DFT results

| Compound | Space group | System | Functional | Remark | Result | measured |
|---|---|---|---|---|---|---|
| orthorhombic ordered Hf₀.₄Ti₀.₆N (001) surface | #71 | film 22.9 angstroms in thickness | DFT (PBEsol) | - | average distance from each atom to its closest neighbor 2.123 Å; vertical distance between the film's topmost and bottommost nuclei 21.18 Å; minimum distance between any two atoms 2.073 Å | - |
| trigonal ordered Sc₀.₅In₀.₅N | #156 | V(Sc) (q = 0) center, -2% biaxial strain in the (0001) plane, 36-atom supercell | DFT (PBEsol) | - | largest atomic spin magnetic moment 0.547 μ_B | - |
| tetragonal ordered CsCl₀.₂Br₀.₈ | #87 | - | DFT (PBEsol) | - | cell parameter a 11.28 Å; c lattice constant 7.147 Å; density 3.721 g/cc; average distance from each atom to its closest neighbor 3.520 Å; minimum distance between any two atoms 3.480 Å | - |
| tetragonal ordered Hf₀.₅Ti₀.₅N (100) surface | #129 | film 4.7 angstroms in thickness | SCAN | - | work function φ 3.54 eV | - |
| orthorhombic ordered Sn₀.₅Si₀.₂₅Ge₀.₂₅O₂ | #47 | - | WC | - | hole effective mass mh* harmonically averaged over directions 1.770 m₀ | - |
| cubic intermetallic Ag₃Zn | #221 | - | vdW-DF | - | DOS within ~0.2 eV of EF 0.277 states/eV per atom; mean magnitude of the group velocity on the Fermi surface 12.74 10⁵ m/s | - |
| orthorhombic ordered PtGe₀.₅Si₀.₅ | #51 | - | DFT-LDA | - | DOS within ~0.2 eV of EF 0.168 states/eV per atom | - |
| AgReO4 | I41/a | (001) surface, 14.5 Å film | DFT (PBE) | - | valence band maximum below the vacuum level 7.44 eV | - |
| WMoSe3Te | P3m1 | neutral Te-on-Mo antisite, 24-atom cell | DFT-LDA | - | calculated largest gap near EF 0.382 eV; calculated energy gap between occupied and unoccupied states 0.015 eV | - |
| orthorhombic tungsten molybdenum silicide W₂MoSi₆ | #69 | V(Si) (q = 0) center (next to 3 Mo, 5 Si and 2 W), 27-atom supercell | optB88-vdW | - | DOS within ~0.4 eV of EF 0.353 states/eV per atom | - |
| cubic SrSnO3 | Pm-3m | - | DFT (PBEsol) | - | me* 0.20 m₀ | - |
| BC8 Sn (110) surface | - | 5.6 Å film with H-terminated surfaces | DFT (PBEsol) | - | calculated bandgap energy 0.97 eV | bulk Sn (α): band gap = 0.0 eV (300 K, direct) |
| tetragonal intermetallic SrLaBi (100) surface | #139 | film 9.8 angstroms in thickness | PET-OMat-S (machine-learned potential) | - | surface energy 0.50 J m⁻² | - |
| cubic MoO₃ | - | V(O) (q = 0) center, 32-atom simulation cell, O-rich chemical potentials | DFT (r2SCAN) | - | defect formation energy 1.79 eV | - |
| rhombohedral Ga₅AlN₅P | #146 | Si(Ga) center (site 2 of 3), 1 out of 10 | DFT (PBEsol) | - | cell parameter a 5.687 Å; c lattice constant 16.04 Å; average distance from the impurity site to the 4 nearest atoms 1.883 Å; per-atom volume change ΔV/V0 -0.060 % | - |
| CdSb-type ZnAs (100) surface | - | film 8.6 angstroms in thickness | BLYP+D3 | - | valence band maximum below the vacuum level 4.74 eV | - |
| 2H-NbS2 | P63/mmc | sheet, 4 layers | optB88-vdW | - | work function φ 6.39 eV | - |
| orthorhombic titanium silicide TiSi (100) surface | #65 | film 7.2 angstroms in thickness | DFT-LDA | doubtful: it includes the strain energy of another functional's geometry | surface energy 1.92 J m⁻² | - |
| double perovskite Ba₂YTaO₆ | #225 | - | PBE0@PBE | - | calculated bandgap energy 5.92 eV | band gap = 4.6 eV (powder, diffuse reflectance) |
| Ni4AuCuSn2 | R-3m | - | DFT-LDA | doubtful: it includes the strain energy of another functional's geometry | enthalpy of formation -0.14 eV per atom | - |
| ilmenite-type ZnSiO₃ | - | - | DFT (PBE) | - | enthalpy of formation -2.13 eV per atom | ZnSiO3 (phase not stated): formation enthalpy = -1262 kJ/mol |
| Nb2C | P-3m1 | N substituting for C, 16.7% N | DFT (PBE) | - | DOS within ~0.4 eV of EF 0.448 states/eV per atom | - |
| orthorhombic RuSeTe (100) surface | #31 | film 9.8 angstroms in thickness | DFT (PBE) | - | electron affinity χ 4.85 eV | - |
| rhombohedral gold chromium sulfide AuCrS₂ | #166 | - | hybrid DFT (HSE06) | - | calculated bandgap energy 1.70 eV | - |